Calculated properties

compound, symmetry, case, measured, functional, atomic volume [A^3/atom]
HfIrIn5, P4/mmm, -, -, WC, 21.3
Fe5CoNi6, No. 65, -, -, PBEsol, 10.7
Ba3SrTaNbO9, No. 156, +1% isotropic strain within the (0001) plane, -, HSE06, 15.7
FePd8Cu2, C2/m, -1% biaxial strain in the (001) plane, -, MACE-MPA-0 (machine-learned potential), 14.5
Pt3Pd2Cu, P-3m1, at 3 GPa, -, EAM (force field), 14.0
MoCo3Si4, No. 146, -, -, HISS, 11.5
Sr2PI, No. 166, -, -, r2SCAN, 34.8
Mg2TiSiN4, No. 31, -, -, SevenNet-l3i5 (machine-learned potential), 11.7
delta-Al3Ni2, P-3m1, -, -, AM05, 13.5
AgAu5In4Sb4, No. 2, under 3 GPa, -, r2SCAN, 23.2
SrNb2O6, No. 162, -, SrNb2O6 (P21/c): volume = 13.18 Å³/atom (diffraction), SevenNet-0 (machine-learned potential), 14.9
Sn2Ge5Se3Te4, No. 8, +1% isotropic strain within the (100) plane, -, PBEsol, 27.0
RhAl2, Fm-3m, -, -, PBEsol, 16.4
NpP, P-6m2, -, -, r2SCAN, 23.3
La2TiZnAs2O2, No. 115, -, -, GAM, 19.9
MgHg2Te3, No. 44, -, -, r2SCAN, 34.9
Li5PO, No. 123, -, -, MS2, 11.1
CsLi2AsO4, No. 121, -, -, r2SCAN, 14.8
tetragonal YSi2, -, +1.2% isotropic strain within the (001) plane, unstrained YSi2 (P6/mmm): volume = 17.53 Å³/atom (diffraction), HSE06, 19.2
TlRbK2Cl4, No. 10, -, -, WC, 31.9
CuSbTe2, No. 65, -, -, vdW-DF3-opt1, 24.9
In6BSb7, No. 146, -, -, PBEsol, 31.5
SnGe2SiSe8, No. 81, -0.5% isotropic strain within the (100) plane, -, r2SCAN, 28.6
Ag2Sn3GeAs6, No. 1, -, -, HISS, 26.2